Simulation summary

PBE predicts that Mg$_4$Ge$_2$SnSiN$_8$ (No. 1) ([001]–[100] shear strain: +0.75%) has an energy relative to the unstrained cell of 0.185 meV/atom and a shear stress of 0.652 GPa. PBEsol predicts that cesium potassium manganese fluoride (CsKMnF$_6$) (No. 216) has an energy of formation of -2.71 eV/atom. RPBE predicts that zinc-blende aluminum arsenide (+1.6% (110) biaxial strain) has a hole mass (harmonic mean over directions) of 0.208 m_e, an energy relative to the unstrained cell of 5.708 meV/atom and a mean in-plane stress, positive in tension of 2.140 GPa. SevenNet-0 (machine-learned potential) gives lutetium niobium vanadium oxide (Lu$_2$NbVO$_8$) (No. 82) an elastic constant C44 of 37.77 GPa, a Poisson's ratio (Hill average) of 0.387, a longitudinal speed of sound in a polycrystal of 5.143 km/s, a transverse speed of sound in a polycrystal of 2.212 km/s and an elastic Debye temperature of 326.1 K. MACE-MPA-0 (machine-learned potential) predicts that HfWN2 (P-6m2) (+6.75% shear strain between [0001] and [11-20]) has an energy relative to the unstrained cell of 12.94 meV/atom and a shear stress of 5.820 GPa. SevenNet-l3i5 (machine-learned potential) gives cubic perovskite strontium titanate (+2.4% (001) biaxial strain) an energy relative to the unstrained cell of 13.91 meV/atom and a mean in-plane stress, positive in tension of 7.291 GPa. PBEsol gives indium aluminum arsenide (In$_2$AlAs$_3$) (No. 156) (uniaxially strained by -1% along [1$\bar{1}$00]) a lattice constant a of 4.176 Å, a lattice constant c of 10.31 Å, a density of 5.096 g/cm³, a mean distance to the nearest neighbour of 2.534 Å, a shortest distance from In to its first shell of neighbours of 2.594 Å and a longest distance from In to its first shell of neighbours of 2.637 Å. SCAN gives lanthanum bismuth iron oxide (LaBiFe$_2$O$_6$) (No. 155) a density of states within about 0.2 eV of the Fermi level of 0.330 states/eV per atom, a spin polarisation near the Fermi level of -35.33 % and a largest spin moment on one atom of 3.787 μB. HSE06 predicts that SnCa$_2$GeF$_8$ (No. 99) has a theoretical band gap of 4.80 eV. r2SCAN gives Pd7Ga3 (C2/m) a shortest distance from Ga to its first shell of neighbours of 2.523 Å and a longest distance from Ga to its first shell of neighbours of 2.941 Å. PET-OMat-S (machine-learned potential) predicts that Zn4S2SeTe (P3m1) (P3m1 order with 10% unlike pairs) has an energy relative to the P3m1 order with 20% unlike pairs of -1.639 meV/atom. GFN1-xTB (tight binding) predicts that α-silicon nitride (No. 159) (-2.4% strain along the [11$\bar{2}$0] axis, no transverse cell relaxation) has an energy relative to the unstrained cell of 6.463 meV/atom and a uniaxial stress, positive in tension of -7.628 GPa. PET-MAD-S 1.6 (machine-learned potential) gives TaSiCSn (No. 25) (uniaxially strained by -1% along [001]) a volume of 16.8 Å³/atom. PET-OMat-S (machine-learned potential) predicts that AgCu2Sb (R-3m) (at 4.5 GPa) has a volume of 16.2 Å³/atom. WC gives rock-salt scandium monoselenide (uniaxially strained by +0.8% along [111]) (remark: without LO-TO splitting) a top optical phonon of 239 cm-1. MACE-MPA-0 (machine-learned potential) gives monoclinic TaBiBa$_2$O$_6$ a shear modulus (Hill average) of 40.35 GPa, a Young's modulus (Hill average) of 109.6 GPa, a Poisson's ratio (Hill average) of 0.359, a longitudinal speed of sound in a polycrystal of 4.863 km/s, a transverse speed of sound in a polycrystal of 2.283 km/s and an elastic Debye temperature of 301.7 K. PBE predicts that cesium silver chromium chloride (Cs$_2$AgCrCl$_6$) (No. 164) (uniaxially strained by -1% along [11$\bar{2}$0]) has a volume of 31.1 Å³/atom. PBE predicts that HfSi$_3$O$_8$ (No. 10) has a density of 5.890 g/cm³, a mean distance to the nearest neighbour of 1.833 Å, a lattice constant a of 4.375 Å, a lattice constant b of 2.831 Å, a lattice constant c of 8.894 Å and a β of the conventional cell of 90.21 °. PBE predicts that lithium iridium iron oxide (Li$_2$IrFeO$_4$) (No. 166) (at 6 GPa) (remark: doubtful: the run may have ended in a false, metastable or unconverged electronic or spin state) has a net moment of 0.28 μB/atom. LDA gives monoclinic MnLi$_2$O$_3$ (+1.5% (001) biaxial strain) a hole mass (harmonic mean over directions) of 3.147 m_e, a largest spin moment on one atom of 2.531 μB, an energy relative to the unstrained cell of 3.229 meV/atom and a mean in-plane stress, positive in tension of 4.869 GPa. In the lab, unstrained MnLi2O3 (C2/m) shows an ordered moment of 2.345 μB (for Mn, 6 K, neutron powder diffraction). HSE06@PBE gives gallium aluminum phosphide (Ga$_5$AlP$_6$) (No. 6) a theoretical band gap of 2.25 eV. r2SCAN predicts that TaRu (P4/mmm) (+1% biaxial strain in the (001) plane) has a density of states within about 0.2 eV of the Fermi level of 1.006 states/eV per atom and a mean Fermi velocity of 4.747 10⁵ m/s. PBEsol predicts that SnSb$_2$Te$_4$ (No. 119) has a lattice constant a of 6.115 Å, a lattice constant c of 12.19 Å, a density of 6.355 g/cm³, a mean distance to the nearest neighbour of 3.040 Å, a shortest distance from Te to its first shell of neighbours of 3.018 Å and a longest distance from Te to its first shell of neighbours of 3.078 Å. Experiment gives SnSb2Te4 (trigonal, R-3m) a density of 6.493 g/cm³ (calculated from lattice parameters). LDA predicts that Be$_2$PI (No. 156) has a volume of 19.3 Å³/atom.